Calculated properties

Sn2MnSe3S3 in Cm was studied in DFT (PBEsol), where its highest spin moment of any atom equals 2.991 Bohr magnetons.
Co₂Al₂Cu₃ in I4mm, tetragonal was studied in DFT (r2SCAN), where its highest spin moment of any atom equals 1.851 Bohr magnetons.
HgCr₂O₄ in I4₁/amd, tetragonal (-2% biaxial strain in the (100) plane) was studied in DFT (r2SCAN), where its highest spin moment of any atom equals 2.417 Bohr magnetons and its mean in-plane stress σ∥ (positive = tensile) equals -4.833 GPa. Experimentally, HgCr2O4 (Fd-3m) has an ordered moment of 1.74 μB (for Cr, assuming a single magnetic phase, at a low temperature, by neutron diffraction, on a polycrystal).
Y₅Rh₂O₁₂ in C2/m, monoclinic (at 4 GPa) was studied in DFT (PBEsol) (remark: doubtful: the smearing may have much effect on the result), where its highest spin moment of any atom equals 0.634 Bohr magnetons.
Na₂OsCl₆ in R3̄, rhombohedral was studied in r²SCAN+rVV10, where its highest spin moment of any atom equals 1.343 Bohr magnetons.
FeGaO4 in I41md (+1.6% biaxial strain in the (001) plane) was studied in DFT (r2SCAN), where its highest spin moment of any atom equals 2.308 Bohr magnetons, its mean in-plane stress σ∥ (positive = tensile) equals 5.481 GPa and its DOS near EF (about ±0.4 eV) equals 0.161 states/eV per atom.
LiCrTe₂ in P3̄m1, trigonal (spins parallel) was studied in PBE0, where its highest spin moment of any atom equals 3.298 Bohr magnetons. Experimentally, LiCrTe2 (P-3m1) has an ordered moment of 3.09 μB (for Cr, 1.8 K, neutron powder diffraction).
CePt₂Zn₃ in P6/mmm, hexagonal was studied in DFT (PBEsol), where its highest spin moment of any atom equals 0.466 Bohr magnetons.
antifluorite K2ReCl6 in Fm-3m was studied in DFT (PBEsol) (remark: not the ground state), where its highest spin moment of any atom equals 2.292 Bohr magnetons. Measurements on it find an ordered moment of 2.6 μB (for Re, 4.2 K).
Within DFT (PBEsol), LiCrS₂ in P3̄m1, trigonal (remark: not the ground state) is found to have a highest spin moment of any atom of 2.849 Bohr magnetons, a magnetocrystalline anisotropy per atom (positive favours an easy axis over an easy plane) of -0.004 meV/atom, a magnetocrystalline anisotropy constant K (K > 0 for an easy axis) of -0.045 MJ/m³ and an orbital moment of the most magnetic element of -0.018 Bohr magnetons. Experiment gives it an ordered moment of 2.26 μB (powder, for Cr, neutron diffraction).
Ce₂AsCl₂I in P4mm, tetragonal was studied in DFT (PBEsol), where its highest spin moment of any atom equals 0.912 Bohr magnetons, its DOS near EF (about ±0.2 eV) equals 2.796 states/eV per atom and its degree of spin polarisation around EF equals 96.22 %.
CsK₂Cr₃Te₆ in C2/m, monoclinic (spins ferromagnetic) was studied in LDA+U, where its highest spin moment of any atom equals 3.387 Bohr magnetons.